Computed values

- L12 VPt₃, +1% isotropic strain within the (001) plane: r2SCAN-L (remark: doubtful) average Fermi velocity 2.496 10⁵ m/s
- TiFe2Ga (Fm-3m): r²SCAN (remark: doubtful) average Fermi velocity 2.054 10⁵ m/s, spin polarisation in the vicinity of the Fermi level -59.72 %, largest atomic spin magnetic moment 2.493 μ_B
- Ga₂PAs (P4/mmm, No. 123), in the In₂PAs lattice: HSE average Fermi velocity 7.841 10⁵ m/s
- ScWB₂ (Amm2, No. 38), in the TiWB₂ lattice: GGA-PBEsol (remark: doubtful) average Fermi velocity 5.099 10⁵ m/s
- Fe3Pt (P4/mmm): WC (remark: doubtful) average Fermi velocity 2.472 10⁵ m/s
- In₂AsP (P4/mmm, No. 123), sheared by +0.75% between the [001] and [110] axes: GGA-PBEsol (remark: doubtful) average Fermi velocity 6.791 10⁵ m/s
- Heusler Co₂FeSi, sheared by +1.8% between the [001] and [110] axes: optPBE-vdW average Fermi velocity 2.080 10⁵ m/s, spin polarisation in the vicinity of the Fermi level -69.19 %, largest atomic spin magnetic moment 2.728 μ_B, E(ε) − E(0) 1.396 meV per atom, tangential stress 2.187 GPa [measured: unstrained Co2FeSi (L2_1 full Heusler, Fm-3m): ordered moment 2.6 μB (for Fe, 300 K, XMCD at L2)]
- MgAu₂Al (Fm3̄m, No. 225): r²SCAN (remark: doubtful) average Fermi velocity 14.05 10⁵ m/s
- L12 triiron aluminide: r²SCAN (remark: doubtful) average Fermi velocity 3.449 10⁵ m/s
- NiAs-type ScTe (P63/mmc), -0.8% uniaxial strain along [11-20]: PBEsol+SOC (remark: doubtful) average Fermi velocity 2.894 10⁵ m/s
- AuPTe (Cm, No. 8), under uniaxial strain of +2.4% in the [010] direction, other dimensions fixed: MGGAC (remark: doubtful) average Fermi velocity 6.645 10⁵ m/s
- AgCuIn2 (P-6m2): GGA-PBEsol (remark: doubtful) average Fermi velocity 9.781 10⁵ m/s
- Cu3Mg (Pm-3m): HSE03 (remark: doubtful) average Fermi velocity 13.31 10⁵ m/s
- ruthenium monosilicide (Fm3̄m, No. 225): rSCAN (remark: doubtful) average Fermi velocity 3.710 10⁵ m/s
- GaS (P63/mmc), started as wurtzite: MVS average Fermi velocity 6.597 10⁵ m/s
- CuZn (Pmmn, No. 59): GGA-PBEsol (remark: doubtful) average Fermi velocity 11.28 10⁵ m/s